Computed values

Calculations on RbAg2Te2 (space group P21/m, #11) with r2SCAN+rVV10 yield a total magnetic moment per atom of 0.00 μ_B/atom.
Calculations on Sc4Os7Ge6 (space group Im-3m, #229) with r2SCAN meta-GGA yield a formation enthalpy of -0.48 eV per atom.
With r2SCAN+DMFT at 600 K with no U on the anions, paramagnetic, at long wavelengths, we obtain for ilmenite-type MnSnO3 (space group R-3) a long-wavelength refractive index from DMFT of 2.123.
With AMSET without the carriers' screening of phonons (r2SCAN's bands fitted to HSE06's, with spin-orbit coupling), we obtain for orthorhombic copper cadmium germanium sulfide an AMSET-calculated hole mobility μ_h at 300 K of 40 cm² V⁻¹ s⁻¹, a (S²σ)_max for hole doping (AMSET, T = 300 K) of 9.1 μW/(cm K²), a Seebeck coefficient calculated with AMSET at 300 K and a hole concentration of 10¹⁹ cm⁻³ of 317 μV/K, a maximum p-type thermoelectric figure of merit at 300 K (assumed κ_L) of 0.18, a hole drift mobility along the second-best axis at T = 300 K from AMSET of 26 cm² V⁻¹ s⁻¹ and an inverse hole lifetime due to polar phonons in the impurity-free crystal at 300 K of 43.3 per ps. Measurements on it find a hole mobility of 15 cm²/(V s) (single crystal, 290 K, Hall mobility, Hall effect).
With HSE06, with r2SCAN's spin-orbit correction, we obtain for BaCuScTe3 (space group Cmcm, #63) (wavelength: 405, thickness: 500, diameter: 20, bias: 1.2, gap: HSE06, bands: semilocal) a computed bandgap of the photodiode absorber of 0.71 eV.
Calculations on AgAl3As2Te2 (space group P-4m2, #115) with r2SCAN meta-GGA yield a bulk modulus K of 60 GPa.
Calculations on CaReN3 (space group C2/c) with r2SCAN meta-GGA yield a m*_DOS,e of 4.02 m_e, a hole density-of-states effective mass of 3.17 m_e, a smallest splitting between the lowest and next conduction bands near the conduction band minimum of 0.01 eV, an electron effective mass in the lightest direction of 1.42 m_e, a maximum directional electron effective mass of 4.45 m_e and an absolute CBM offset between spin channels of 0.00 eV.
With r2SCAN meta-GGA, we obtain for ordered Mg0.5Zn0.5S (space group I-42d, #122) a r2SCAN phonon thermal conductivity in the a direction at 300 K from Boltzmann transport theory of 14.42 W m⁻¹ K⁻¹, a r2SCAN lattice thermal conductivity κ_L in the b direction at 300 K from the phonon Boltzmann equation of 14.42 W m⁻¹ K⁻¹, a lattice contribution to the c-axis thermal conductivity at 300 K from Boltzmann transport theory at the r2SCAN level of 15.46 W m⁻¹ K⁻¹, a phonon MFP at 50% of cumulative κ_L at 300 K from the Boltzmann transport equation with r2SCAN of 214.9 nm, a κ_L (avg., isotopically pure, 300 K, r2SCAN-BTE) of 15.25 W m⁻¹ K⁻¹ and a 4-phonon to total scattering rate ratio for heat-carrying modes (phonon BTE, r2SCAN, 300 K) of 8.4 %.